Calculated properties

Crystal; Symmetry; Case; Theory; Calculated band gap Eg [eV]; experimental value
ordered AuGaSe1.5S0.5; Pm; -; DSH; 2.1; -
NaK2As; F-43m; -; PBE0-1/3; 2.4; -
PdPtRuW; Pmmm; -; HSE06; 0.0; -
ZnHf; P4/mmm; on the lattice of TiZn; LDA (VWN); 0.0; -
ScAlPAs; R3m; -; PBEsol; 0.9; -
chalcopyrite AlAgS2; I-42d; +2.4% biaxial strain in the (001) plane; HSE06; 3.1; unstrained AlAgS2 (I-42d): band gap = 3.19 eV (single crystal, 300 K, thermoreflectance)
ordered Mg0.5Cd0.5SiSb2; I-4; -; HSE06; 1.3; -
YAcRb2S4; P2/m; -; HSE06; 3.5; -
Cu5Sc; P6/mmm; -; mBEEF; 0.0; -
Cu2Pd; C2/m; at 2 GPa; HSE06; 0.0; -
HfAg2I6; R-3; -; r2SCAN; 1.7; -
ordered LaNiAs0.5P0.5; Amm2; -; PBEsol; 0.0; -
ordered Mg0.25Cd0.75S; R3m; -4.5% biaxial strain in the (10-10) plane, other dimensions held; optB88-vdW; 1.5; -
AlCa3N3; P4/mmm; -; rSCAN; 0.0; -
MgAl2SeSTe2; P1; -; RS-DDH; 3.0; -
PbSn2SiO8; C2/m; on the lattice of Sn2GeSiO8; AM05; 1.2; -
TlCaSeCl; R3m; -; LDA (VWN); 2.3; -
Mg2Zn3Te5; I-4m2; +1.5% uniaxial strain along [110]; PBEsol; 1.4; -
stannite SnHgCu2S4; -; +2% uniaxial strain along [110]; r2SCAN+SOC; 0.0; unstrained SnHgCu2S4 (I-42m): band gap = 0.83 eV (powder, UV/Vis/NIR diffuse reflectance)
CaBaAsBr; R-3m; on the lattice of BaCaSbBr; DSH; 3.1; -
Mg4Cd2SOTe4; C2; -; M05-2X; 4.0; -
GaLiAg2F6; Fm-3m; on the lattice of K2LiGaF6; HSE06; 4.2; -
Rb2TlInO4; P2/m; +2% biaxial strain in the (010) plane, other dimensions held; r2SCAN+D3(BJ)-ATM; 1.6; -
B2NP; Pmn2_1; -; HISS; 1.6; -
C9Si; R3m; -; M06-SX; 2.1; -
AgK3Cl4; Cmmm; on the lattice of K3NaCl4; LDA; 2.7; -
PdNi5Na4; Cm; -; r2SCAN; 0.0; -
SnCuLa3Se7; P6_3; +2.4% biaxial strain in the (0001) plane; mBEEF; 1.8; -
ordered In0.25Al0.75P0.75Sb0.25; R3m; -; HISS; 1.3; -
SnF2Cl2; P2/c; at 4.5 GPa; HSE12; 4.2; -
In6P3AsSb2; P3m1; -1.5% uniaxial strain along [1-100], other dimensions held; HISS; 0.3; -
Cu2GeSTe2; Imm2; +1.5% uniaxial strain along [001]; HSE06; 0.0; -